Computed values

rock salt indium phosphide by PET-OMAD-S (machine-learned potential) (remark: without LO-TO splitting) → ω_max(Γ) 172 1/cm [experiment: InP (F-43m): highest zone-centre phonon 304 cm⁻¹ (at room temperature, by Raman scattering, on a single crystal)]
tungsten disulfide, ultrathin sheet, in-plane strain: +1%, biaxial by DFT (LDA) (remark: without LO-TO splitting) → ω_max(Γ) 438 1/cm
KTaI6 (space group C2/m) by PET-OMat-S+D3(BJ) (machine-learned potential) (remark: without LO-TO splitting) → ω_max(Γ) 162 1/cm
Mn2HfWO8 (space group Cmmm) by MACE-MPA-0 (machine-learned potential) (remark: without LO-TO splitting) → ω_max(Γ) 765 1/cm
RbGeTe₂ (space group I4/mcm) by PET-OMat-S (machine-learned potential) (remark: without LO-TO splitting) → ω_max(Γ) 190 1/cm
AgCuBr6 (space group R-3) by SevenNet-l3i5 (machine-learned potential) (remark: doubtful: it relaxed to a cell whose proportions differ from the given one's by over 8%; without LO-TO splitting) → ω_max(Γ) 191 1/cm
NbMoGa₆ (space group P4/mmm) by MACE-MPA-0 (machine-learned potential) (remark: without LO-TO splitting) → ω_max(Γ) 230 1/cm
Ba₂CuO₂F₂ (space group I4/mmm) by SevenNet-l3i5 (machine-learned potential) (remark: without LO-TO splitting) → ω_max(Γ) 469 1/cm